{"formula": "cuprite Cu2O", "xc": "PBE+D3", "volume [Å³/atom]": 12.9, "lab value": "volume = 12.97 Å³/atom (diffraction)"}
{"formula": "AlAs", "xc": "PET-OMAD-S (machine-learned potential)", "volume [Å³/atom]": 22.9, "lab value": "volume = 22.67 Å³/atom (diffraction)"}
{"formula": "Li2CuPb", "sg": "F-43m", "xc": "rVV10", "volume [Å³/atom]": 17.3}
{"formula": "2H-SnS2", "case": "(0001)-plane biaxial strain: +1%", "xc": "LDA", "volume [Å³/atom]": 21.9}